{"compound": "Sn2Si3C4Ge", "space_group": "R3m, No. 160", "system": "at 6 GPa", "method": "HSEsol", "volume [Å³/atom]": 13.6}
{"compound": "CaCuTeF", "space_group": "P4/nmm", "method": "GW (G₀W₀@HSE06)", "theoretical smallest direct gap [eV]": 2.868}
{"compound": "Cu2HgBr2ClI", "space_group": "P1, No. 1", "method": "HSE", "highest zone-centre vibration of the computed cell [cm⁻¹]": 216.8, "energy of mixing from Cu2HgBr3I and Cu2HgCl3I in the P1 structure [meV/atom]": -0.021}
{"compound": "Tl2MgSiS4", "space_group": "I-42m", "system": "on the lattice of K2MgSiS4", "method": "GGA-PBEsol", "lowest optical phonon at the zone centre (negative if imaginary) [cm⁻¹]": 21.67}
{"compound": "scandium oxide (Sc2O)", "space_group": "I41/amd, No. 141", "method": "MACE-MPA-0 (machine-learned potential)", "volume [Å³/atom]": 15.8}
{"compound": "C54 TiSi2", "space_group": "Fddd, No. 70", "system": "-2.4% equibiaxial strain in (001)", "method": "r²SCAN", "volume [Å³/atom]": 13.4, "experiment": "unstrained TiSi2 (Fddd): volume 14.14 Å³/atom (diffraction)"}
{"compound": "In2BiSe", "space_group": "R-3m", "method": "LDA", "bulk modulus [GPa]": 58}
{"compound": "Ti2VRh9 intermetallic", "space_group": "P-3m1, No. 164", "method": "HSE12s", "volume [Å³/atom]": 13.4}